{"formula": "Sr2AlNbO6", "sg": "Fm-3m", "xc": "HSE06", "volume [Å³ per atom]": 12}
{"formula": "CuInSn", "sg": "I-4m2", "xc": "PBEsol", "volume [Å³ per atom]": 21}
{"formula": "Ti4IrNi3", "sg": "R-3m", "case": "biaxially strained by +0.8% in the (0001) plane", "xc": "r²SCAN+rVV10", "volume [Å³ per atom]": 14}
{"formula": "Cs2Rh2NiS4", "sg": "Cmme", "case": "biaxially strained by -1.6% in the (001) plane", "xc": "PET-OMAD-S (machine-learned potential)", "volume [Å³ per atom]": 24}
{"formula": "Ca3Ti2O7", "sg": "Cmc21", "xc": "PBEsol", "volume [Å³ per atom]": 12}
{"formula": "YPtSn", "sg": "F-43m", "xc": "LDA", "volume [Å³ per atom]": 23}
{"formula": "Ga2AsBi", "sg": "I-42d", "xc": "PET-OMAD-S (machine-learned potential)", "volume [Å³ per atom]": 27}
{"formula": "C2I4O2Pt2", "sg": "C2/c", "case": "at p = 1 GPa", "xc": "rVV10", "volume [Å³ per atom]": 27}
{"formula": "Ge5Si3C6", "sg": "Cm", "case": "biaxially strained by -2% in the (001) plane", "xc": "PBEsol", "volume [Å³ per atom]": 12}
{"formula": "C5H3I2N", "sg": "Fmm2", "xc": "r²SCAN+rVV10", "volume [Å³ per atom]": 16, "experimental value": "volume = 16.30 Å³/atom (148 K, diffraction)"}
{"formula": "Ba2MnNbO6", "sg": "Fm-3m", "case": "antiferromagnetic order between adjacent (001) planes", "xc": "PBEsol", "volume [Å³ per atom]": 13}
{"formula": "silver aluminium telluride (AgAlTe2)", "sg": "Amm2", "xc": "r2SCAN", "volume [Å³ per atom]": 31, "experimental value": "AgAlTe2 (I-42d): volume = 29.31 Å³/atom (diffraction)"}